r2SCAN gives Ta₄GeC₂ in Cmcm a volume of 14 Å³ per atom.

r2SCAN+U gives RbBa2Ni2F11 in I4/mmm a volume of 16 Å³ per atom.

r2SCAN gives Ra3CaTa2O9 in P-3m1 a volume of 15 Å³ per atom.

r2SCAN predicts that cesium actinium fluoride (Cs₂AcF₆) in P6̄2m has a volume of 21 Å³ per atom.

r2SCAN+U predicts that MgZnMnSiO₆ in Cmce has a volume of 11 Å³ per atom.

r2SCAN gives W4Mo4Cr in Fmmm a volume of 15 Å³ per atom.

r2SCAN+U+rVV10 predicts that CsV2Cl8 in C2/m has a volume of 31 Å³ per atom.

r2SCAN+rVV10 predicts that K2H2Po in C2/c has a volume of 29 Å³ per atom.

r2SCAN+U predicts that strontium tin vanadium oxide (Sr₃Sn₂VO₉) in C2/m has a volume of 13 Å³ per atom.

r2SCAN+U gives chromium titanium iridium oxide (CrTiIrO₆) in P4₂nm a volume of 10 Å³ per atom.

r2SCAN+rVV10 predicts that CdZrCl6 in P-31m has a volume of 28 Å³ per atom.

r2SCAN predicts that yttrium americium nitride (YAm₅N₆) in C2/m has a volume of 15 Å³ per atom.

r2SCAN predicts that lithium silver fluoride (LiAgF₄) in C2/m has a volume of 12 Å³ per atom.

r2SCAN predicts that sodium copper sulfide (Na₂Cu₄S₃) in C2/m has a volume of 16 Å³ per atom. When it is measured, the volume is 16.50 Å³/atom (diffraction).

r2SCAN gives titanium gallium antimonide (Ti₅Ga₂Sb) in I4/mcm a volume of 17 Å³ per atom.

r2SCAN predicts that Y3Ag2Sn in Cmmm has a volume of 25 Å³ per atom.